CoCuAl2 (space group Cmme), +1.5% biaxial strain in the (001) plane; LDA (VWN); D(E) averaged from about 0.2 eV below to about 0.2 eV above EF 0.129 states/eV per atom
α-cristobalite SiO2 (space group P41212); rigid-ion Morse (force field); elastic stiffness coefficient c44 69.63 GPa; vs experiment: C44 67.2 GPa (Brillouin scattering)
Zn8S5Se3 (space group P3m1), +3% biaxial strain in the (0001) plane; HSE06@PBE; calculated band gap 2.47 eV
stannite-type CdCu2Se4Sn; DFT (PBEsol); a 5.803 angstrom; c-axis lattice parameter 11.39 angstrom; crystallographic density Dx 5.837 g/cm3; average nearest-neighbor distance 2.446 angstrom; shortest Sn–neighbor distance in the first coordination shell 2.589 angstrom; first-shell Sn bond distance (max.) 2.589 angstrom; vs experiment: a = 5.829, c = 11.404 Å (stannite, ceramic, 300 K, powder XRD), density 5.77 g/cm³ (stannite, 298 K)
FeB-type HfSi, +1.5% (001) biaxial strain; DFT (PBE); calculated band gap 0.00 eV
B2 MnNi (space group Pm-3m); DFT-LDA; D(E) averaged from about 0.2 eV below to about 0.2 eV above EF 0.950 states/eV per atom; ⟨vF⟩ 3.072 10⁵ m/s; spin polarisation near the Fermi level -45.58 %; largest atomic spin magnetic moment 3.148 μ_B
Be2ClLaN2 (space group P-6m2); MS2 (remark: doubtful); reciprocal of the direction-averaged inverse hole effective mass 2.010 m₀
Al4SSeTe2 (space group P3m1), at a pressure of 2 GPa; PBE+D3(BJ) (remark: doubtful); average high-frequency dielectric constant 8.341
BPbSc3 (space group Pm-3m); r2SCAN meta-GGA (remark: without LO-TO splitting); highest optical phonon frequency at Γ 474 cm^-1
Cl3Cs2I3Te (space group R3m); r2SCAN meta-GGA; reciprocal of the direction-averaged inverse hole effective mass 1.468 m₀
C2N4Ti3V3 (space group C2/m), +1.2% (001) biaxial strain; DFT (PBE); a 10.02 angstrom; lattice parameter b 3.011 angstrom; c-axis lattice parameter 8.354 angstrom; crystallographic density Dx 5.481 g/cm3; average nearest-neighbor distance 2.043 angstrom; shortest Ti–neighbor distance in the first coordination shell 2.048 angstrom
Ge2PtS4Se2 (space group P-3m1); DFT-LDA; atomic volume 18.8 Å³ per atom
GeO8Si2Zr (space group I-4m2); DFT-LDA; electron band mass 0.37 m₀
CoFeB (space group Ima2); DFT (PBE); magnetic moment per atom 0.98 μ_B/atom
ClOV, two-dimensional crystal, +2% in-plane biaxial strain; HSE06 hybrid DFT; calculated band gap 2.54 eV
AgFe5Ni4Pt2 (space group Pmm2), [010], [001] shear strain component = +2.25%; LDA (VWN); calculated band gap 0.00 eV
soda niter (NNaO3), -2.4% (0001) biaxial strain; DFT (PBEsol); atomic volume 12.2 Å³ per atom; vs experiment: unstrained NNaO3 (R-3c): volume 12.48 Å³/atom (293 K, diffraction)
HfNbO4 (space group I-4m2); DFT (PBEsol); atomic volume 13.4 Å³ per atom
3C-SiC (space group F-43m), +1.5% uniaxial strain along [110], other dimensions held; DFT (PBE); average nearest-neighbor distance 1.903 angstrom; shortest C–neighbor distance in the first coordination shell 1.903 angstrom; first-shell C bond distance (max.) 1.915 angstrom
CNa2O3 (space group C2/m), -1% (010) biaxial strain; r2SCAN meta-GGA; calculated band gap 5.00 eV
Pb4Se3Te (space group Pm-3m), uniaxial strain ε = -2.4% along [111]; GFN1-xTB (tight binding); lowest ω_opt(Γ) (< 0 if imaginary) -67.67 cm^-1
AlGa (space group P4/mmm), at 4 GPa; DFT (PBE); atomic volume 16.6 Å³ per atom
AlFe2Mo (space group I4/mmm), -4.5% (001) biaxial strain; EAM (force field); atomic volume 13.4 Å³ per atom
ZrSiC2 (space group P63mc), -2% biaxial strain in the (0001) plane; optB88-vdW; calculated band gap 0.77 eV